Simulation summary

LaCu13 (space group Fm-3c) / r²SCAN / formation energy per atom: -0.08 eV atom⁻¹
Ba7Ge2S6 (space group Imm2), (201) surface / r²SCAN / surface energy γ: 0.37 J m-2
Mg4Mo6O15 (space group Fmm2) / a switching path (energies and Berry phases in r2SCAN) / intrinsic coercive field: 91.2 MV/cm
Be7P3ON9 (space group Pmm2) / r2SCAN+rVV10 / volumetric mass density: 3.24 g/cm3 / signed distance to the hull of all other phases (positive above): 20 meV/atom / cohesive energy: 5.58 eV atom⁻¹
Hf2OsSi2(211) slab (space group P4/mbm) / r²SCAN / surface energy γ: 2.21 J m-2
Mn2Co8Ir10B(0001) slab (space group R3m) / r²SCAN / surface energy γ: 2.00 J m-2
Ba2SrCaU4Pt8 (space group Cmm2) / r²SCAN / cell volume per atom: 25.3 Å³ per atom
Ba3SnSi3Se (space group Pnma), (011) surface / r2SCAN+rVV10 / surface energy γ: 0.62 J m-2
Na2Th8(CN2)5N8 (space group R-3m) / G₀W₀@r2SCAN / calculated E_g (G0W0): 3.06 eV
CsTaP2 (space group C2/c) / r²SCAN / formation energy per atom: -0.50 eV atom⁻¹
SrLaZnSbO6 (space group P-1), V_O / the study of a defect in HSE06 (with r2SCAN's lattice and size correction) / ΔE between deepest V_anion level and nearest band edge (HSE06): 1.75 eV / donor ionisation energy E_C − E_D calculated with HSE06: 1.75 eV
MgPt8 (space group I4/mmm) / r²SCAN / bulk modulus: 243 GPa
CaTh4(AsO4)6 (space group I-4m2) / a fit to the RPA's screening (on r2SCAN's bands) / range-separation parameter of the model dielectric function: 1.35 Å⁻¹
HgMo2Te4 (space group R-3m) / HSE06+D3 / calculated band-gap energy: 1.03 eV
CaBeSi2S6 (space group I4/mcm) / HSE / calculated band-gap energy: 3.83 eV
FeAlV2O8 (space group C2/m) / r2SCAN+U / bulk modulus: 111 GPa
Re5B2P(114) slab (space group I4/mcm) / r²SCAN / E_vac − E_F: 5.07 eV
Ag15Hg(AsO4)(SO4)3Te4 (space group R3) / r²SCAN / cell volume per atom: 16.8 Å³ per atom
Ba18Y11IrMo6O54 (space group P-1) / HSE / calculated band-gap energy: 1.63 eV
MoBe2 (space group Fd-3m) / r²SCAN / magnetic moment per atom: 0.00 μB/atom
BaCuScTe3 (space group Cmcm) / r²SCAN / volumetric mass density: 5.87 g/cm3 / signed distance to the hull of all other phases (positive above): -23 meV/atom / cohesive energy: 4.15 eV atom⁻¹
YAl3I12 (space group R3c) / r2SCAN+rVV10 / volumetric mass density: 4.37 g/cm3 / signed distance to the hull of all other phases (positive above): 77 meV/atom / cohesive energy: 2.94 eV atom⁻¹
NaCa3Mn6O16(001) slab (space group Cm) / r²SCAN / surface energy γ: 1.20 J m-2
Ag7PdF4 (space group P3m1) / r²SCAN / volumetric mass density: 8.87 g/cm3 / signed distance to the hull of all other phases (positive above): 27 meV/atom / cohesive energy: 3.10 eV atom⁻¹ / density of states at the Fermi energy: 0.17 per eV per atom
Sc2MgCo2 (space group P4/mbm) / r²SCAN / bulk modulus: 77 GPa
LaTaNi2Si2 (space group P63/mmc) / r²SCAN / cell volume per atom: 17.0 Å³ per atom
sillimanite (Al2SiO5) (space group Pnma) / HSE / calculated lowest direct bandgap: 7.23 eV / volumetric mass density: 3.24 g/cm3 / signed distance to the hull of all other phases (positive above): 9 meV/atom [lab value: band gap 9.1 eV (single crystal, XPS valence edge plus core-level electron energy loss onset), density 3.23 g/cm³ (sillimanite)]
ZrTiSn2O6 (space group R3) / r²SCAN / formation energy per atom: -2.60 eV atom⁻¹
LuCuMo2O8 (space group I-4) / r²SCAN / calculated lowest direct bandgap: 0.93 eV
InSn2Sb (space group R3m) / r2SCAN+rVV10 / cell volume per atom: 34.9 Å³ per atom
LiFeB2O5 (space group P-1) / r2SCAN+U / bulk modulus: 104 GPa
Zn9In(CN2)10 (space group P1) / r²SCAN / volumetric mass density: 3.43 g/cm3 / signed distance to the hull of all other phases (positive above): 28 meV/atom / cohesive energy: 4.80 eV atom⁻¹